| crystal | symmetry | system | theory | V/N [Å^3/atom] | experiment |
|---|---|---|---|---|---|
| orthorhombic MgSiN2 | - | -1% biaxial strain parallel to (010) | MACE-MPA-0 (machine-learned potential) | 10.7 | - |
| InGaAlN3 | P21 | - | DFT-PBE | 12.7 | - |
| InGaAl2Sb4 | Pmm2, orthorhombic | - | DFT-PBEsol | 30.3 | - |
| In2GaAl3P3As3 | Cm, monoclinic | - | SevenNet-l3i5 (machine-learned potential) | 24.0 | - |
| Co2IrPd2Si5 | P4mm, tetragonal | - | DFT (r2SCAN) | 12.4 | - |
| Mn6IrAu | P-6m2, hexagonal | - | DFT (r2SCAN) | 11.7 | - |
| TaMoN2 | P6_3/mmc, hexagonal | - | DFT-PBE | 10.5 | - |
| CoCl2 | P-3m1, trigonal | - | LDA+U | 19.2 | CoCl2 (R-3m): volume = 21.09 Å³/atom (diffraction) |